First-principles data

At the GFN1-xTB (tight binding) level, rocksalt vanadium carbide [Fm-3m, no. 225] (+2% (001) biaxial strain, out-of-plane dimension fixed) (remark: without LO-TO splitting) shows a top optical phonon of 431 cm⁻¹.

At the PBEsol level, AlVC2 [P3m1, no. 156] (-1% uniaxial strain parallel to [0001]) shows a calculated band gap of 0.00 eV.

According to PBE, TiTaAl2 [P3m1, no. 156] has a lattice constant a of 2.940 Å, a lattice constant c of 27.50 Å, a density of 6.842 g/cm³, a mean distance to the nearest neighbour of 2.834 Å, a shortest distance from Al to its first shell of neighbours of 2.805 Å and a longest distance from Al to its first shell of neighbours of 2.940 Å.

According to PBE, In4GaP2As3 [Imm2, no. 44] ((100)-plane biaxial strain: +1%) has a lattice constant a of 4.223 Å, a lattice constant b of 4.292 Å, a lattice constant c of 30.37 Å, a density of 4.921 g/cm³, a mean distance to the nearest neighbour of 2.593 Å and a shortest distance from In to its first shell of neighbours of 2.594 Å.

According to r²SCAN, RuFeO2F2 [C2/c] has a largest spin moment on one atom of 4.170 μB.

At the PBEsol level, B2 AuZn [Pm-3m] shows a volume of 15.3 Å³ per atom. Experiment gives it a volume of 15.58 Å³/atom (diffraction).

At the PBE level, NbMoN2 [P-6m2] (remark: doubtful: it includes the strain energy of another functional's geometry) shows an energy of formation of -0.61 eV per atom.

According to LDA, cubic Laves phase LuAl2 has a density of states within about 0.2 eV of the Fermi level of 0.599 states/eV per atom.

According to PBEsol, Al3PAsSb [P3m1] (remark: doubtful) has a mean electronic relative permittivity of 10.18 and a long-wavelength refractive index (mean over directions) of 3.191.

According to PBE, In5PSb4 [R3m] (-2.25% uniaxial strain along [0001]) (remark: doubtful) has a density of states within about 0.2 eV of the Fermi level of 0.050 states/eV per atom.

According to HSE03, a two-dimensional (2D) nanosheet of InGaSe3 (remark: doubtful) has an electron affinity of 5.67 eV.

According to r2SCAN+rVV10, YGaInN3 [P3m1, no. 156] has a volume of 12.1 Å³ per atom.